crystal & symmetry & system & theory & remark & result & lab value \\
\hline
NiSi & Pmmn & Sn substituting for Si, 1 in 16 & PBEsol & - & substitution energy 1.81 eV & - \\
Ag$_{2}$HgSiSe$_{2}$Te$_{2}$ & Aem2, #39 & - & r²SCAN+D3(BJ) & doubtful: it includes the strain energy of another functional's geometry & formation energy -0.20 eV/atom & - \\
Sc6As2S & C2/m & (110) surface, 10.6 Å film & HSE06 & - & work function 3.41 eV & - \\
Ni2Se3S & - & sheet & HISS & - & ionization potential 5.62 eV & - \\
Rb2NaP & P63/mmc & neutral Na vacancy, 32-atom cell & DD-r²SCANH & - & calculated widest gap near the Fermi level 0.561 eV; calculated gap between filled and empty levels 0.000 eV; net spin moment of the cell 1 μB; largest spin moment on one atom 0.149 μB & - \\
Ir$_{2}$Co$_{3}$Ag & P3m1, #156 & (11-20) slab, 5.3 Å thick layer & r2SCAN & - & density of states within about 0.2 eV of the Fermi level 0.809 states/eV per atom; spin polarisation near the Fermi level -48.80 %; largest spin moment on one atom 2.183 μB & - \\
BaTiO$_{3}$ (barium titanate) & C2/c, #15 & - & PBEsol & - & volume 17.5 Å³/atom & BaTiO3 (R3m): volume 12.84 Å³/atom (diffraction) \\
MgSn2O3 & Pmmn & neutral Sn vacancy, 24-atom cell, from the pure elements & LAK & doubtful: it includes the strain energy of another functional's geometry & formation energy 2.10 eV & - \\
Ca$_{5}$GaGe$_{2}$ & I4/mcm, #140 & - & rMS-RPBEl & doubtful: the average over energy may be far from the value at the Fermi level itself, and can even change the other way & density of states within about 0.4 eV of the Fermi level 0.598 states/eV per atom & - \\
HfPtSe$_{2}$Te$_{2}$ & Cm, #8 & ultrathin sheet, layer count 1 & r²SCAN+D3(BJ) & - & cleavage energy 0.37 J/m2 & - \\
CdHgZn$_{4}$S$_{6}$ & P3m1, #156 & neutral H interstitial, 36 atoms/cell & sX-LDA & doubtful & net spin moment of the cell 0.500 μB; largest spin moment on one atom 0.123 μB & - \\
Hf$_{7}$C$_{2}$N$_{5}$ & I4/mmm, #139 & - & r²SCAN+SOC & doubtful: it includes the strain energy of another functional's geometry & formation energy -1.71 eV/atom & - \\